{"formula": "layered lithium niobite", "case": "Cl_{O} center, 1 out of 16", "xc": "optB88-vdW", "remark": "doubtful: it includes the strain energy of another functional's geometry", "substitutional energy [eV]": 5.38}
{"formula": "rhombohedral ordered Na0.5Li0.5Ta0.5Nb0.5O3", "sg": "R3", "case": "O_{i}^{×} center, 40-atom cell, μ_i = μ_i(pure element)", "xc": "r2SCAN+rVV10", "remark": "doubtful: it includes the strain energy of another functional's geometry", "energy of formation [eV]": 1.17}
{"formula": "Bi2Sb2STe5", "sg": "Cm", "case": "(010) surface, 6.4 Å film", "xc": "r2SCAN", "remark": "doubtful: it includes the strain energy of another functional's geometry", "γ_surf [J m-2]": 0.37}
{"formula": "TaNbCN", "sg": "P3m1", "case": "under -0.5% of biaxial strain in the (0001) plane", "xc": "r2SCAN", "mean density of states in a window of roughly ±0.4 eV centred on E_F [states/eV per atom]": 0.376}
{"formula": "orthorhombic CGeSi5Sn", "sg": "Amm2", "xc": "GFN1-xTB (tight binding)", "remark": "doubtful: it relaxed to a cell whose proportions differ from the given one's by over 8%", "cell volume per atom [Å^3/atom]": 19.8}
{"formula": "monoclinic GeSb2SnTe5 (010) surface", "sg": "Cm", "case": "film 6.2 angstroms in thickness", "xc": "HSE06", "ionization potential [eV]": 4.80}
{"formula": "trigonal ordered Si1.5Ge0.5C", "sg": "P3m1", "case": "Sb_{Ge} center, 1 out of 4", "xc": "PBE", "remark": "doubtful: it includes the strain energy of another functional's geometry", "substitutional energy [eV]": 1.50}
{"formula": "orthorhombic silica", "sg": "Ima2", "case": "N_{O} center (site 3 of 3), 4.17% N doping", "xc": "PBEsol", "cell length a [angstrom]": 9.926, "lattice constant b [angstrom]": 8.571, "c-axis length [angstrom]": 5.117, "avg. dopant–NN distance (2 neighbors) [angstrom]": 1.699, "relative variation of the volume per atom [%]": 0.420}
{"formula": "monoclinic ordered ZnS0.75Se0.25 (010) surface", "sg": "Cm", "case": "film 3.9 angstroms in thickness", "xc": "LDA", "calculated min. direct gap [eV]": 3.050}
{"formula": "rocksalt titanium nitride (110) surface", "case": "film 10.4 angstroms in thickness", "xc": "MEAM (force field)", "γ_surf [J m-2]": 2.62}
{"formula": "orthorhombic ordered Sn0.25Ge0.25Si0.5O2", "sg": "Imm2", "xc": "PBEsol", "formation energy from the elements [eV per atom]": -2.20}
{"formula": "monoclinic S8SnTiW2", "sg": "C2/m", "xc": "GFN1-xTB (tight binding)", "bulk modulus K [GPa]": 33}
{"formula": "WC-type niobium nitride (11-20) surface", "case": "film 5.9 angstroms in thickness", "xc": "MACE-MPA-0 (machine-learned potential)", "γ_surf [J m-2]": 2.38}
{"formula": "orthorhombic O4RuTi", "sg": "Cmmm", "xc": "PBE", "magnetization M [Bohr magnetons per atom]": 0.22}
{"formula": "α-cristobalite germanium dioxide", "sg": "P41212", "case": "F_{O} center, 1 out of 16", "measured": "undoped GeO2 (rutile, P42/mnm): band gap 4.68 eV", "xc": "r2SCAN", "calculated largest eigenvalue gap in the neighborhood of the Fermi level [eV]": 1.999, "calculated ε(lowest unoccupied) − ε(highest occupied) [eV]": 1.103}
{"formula": "FeNiGe2", "sg": "Pmn21", "xc": "PBEsol", "cell length a [angstrom]": 3.081, "lattice constant b [angstrom]": 5.446, "c-axis length [angstrom]": 6.099, "crystal density [g cm⁻³]": 8.431, "average nearest-neighbor distance ⟨d_NN⟩ [angstrom]": 2.317, "shortest nearest-neighbor distance [angstrom]": 2.307}
{"formula": "triclinic GePdPt7Si7", "sg": "P1", "xc": "PBEsol", "average distance between Pd and its 10 nearest neighbours [angstrom]": 2.674}
{"formula": "CsCl-type RbI", "sg": "Pm-3m", "case": "S substituting for I, 1 in 16", "xc": "PBEsol", "remark": "doubtful: it includes the strain energy of another functional's geometry", "substitutional energy [eV]": 2.92}
{"formula": "monoclinic ordered Mg0.5Zn0.5Cl2", "sg": "C2/m", "case": "atomically thin sheet, 1L", "xc": "LDA", "remark": "doubtful: it includes the strain energy of another functional's geometry", "formation energy from the elements [eV per atom]": -1.66}
{"formula": "tetragonal LaRu2Si2", "sg": "I4/mmm", "xc": "SevenNet-l3i5 (machine-learned potential)", "cell volume per atom [Å^3/atom]": 17.9}
{"formula": "orthorhombic Fe2MnNi3 (110) surface", "sg": "Pmmm", "case": "film 8.1 angstroms in thickness", "xc": "PET-OMat-S (machine-learned potential)", "γ_surf [J m-2]": 2.03}
{"formula": "monoclinic ordered Hf0.5Ti0.5Si2", "sg": "P21/m", "xc": "PBEsol", "formation energy from the elements [eV per atom]": -0.65}
{"formula": "trigonal SSeW", "sg": "P-3m1", "case": "atomically thin sheet, 4L", "measured": "SSeW (alloy, P63/mmc): optical gap 1.77 eV (1 layer, micro-photoluminescence peak)", "xc": "PBE+D3(BJ)", "calculated min. direct gap [eV]": 1.190}
{"formula": "cubic Ga2IrLi (110) surface", "sg": "Fm-3m", "case": "film 4.3 angstroms in thickness", "xc": "PBEsol", "γ_surf [J m-2]": 1.14}
{"formula": "Ge", "sg": "Ia-3", "case": "(110) surface, 9.8 Å film, hydrogen-capped", "xc": "PBEsol", "ionization potential [eV]": 4.17}
{"formula": "TiNbGe2Si2", "sg": "C2", "case": "(100) surface, 8.5 Å film", "xc": "MACE-MPA-0 (machine-learned potential)", "γ_surf [J m-2]": 1.66}
{"formula": "ThGeO4", "sg": "I41/a", "case": "(001) surface, 14.3 Å film", "xc": "r2SCAN+D3(BJ)-ATM", "calculated min. direct gap [eV]": 4.547}
{"formula": "Sb", "case": "(10-11) film, about 11 Å thick, with Sn for the outermost Sb", "xc": "LDA", "remark": "doubtful: the cells may differ in a second way, such as a distortion that only some of them made, so their differences needn't come from the stated change", "work function [eV]": 4.61}
{"formula": "Ga3As2Sb", "sg": "P3m1", "case": "Bi substituting for Sb (site 1 of 2), 1 in 6", "xc": "rSCAN", "remark": "doubtful", "calculated ε(lowest unoccupied) − ε(highest occupied) [eV]": 0.000}
{"formula": "tetragonal N3Sc2Y (110) surface", "sg": "I4/mmm", "case": "film 4.6 angstroms in thickness", "xc": "PBEsol", "γ_surf [J m-2]": 1.12}
{"formula": "orthorhombic Ag2CuSn (100) surface", "sg": "Pmn21", "case": "film 4.6 angstroms in thickness", "xc": "PBE", "remark": "doubtful: it includes the strain energy of another functional's geometry", "γ_surf [J m-2]": 0.73}
{"formula": "monoclinic HfPtS4", "sg": "P2/m", "case": "atomically thin sheet, 2L", "xc": "PBE+D3(BJ)", "remark": "doubtful: the cells may differ in a second way, such as a distortion that only some of them made, so their differences needn't come from the stated change", "energy of cleavage [J m-2]": 0.34}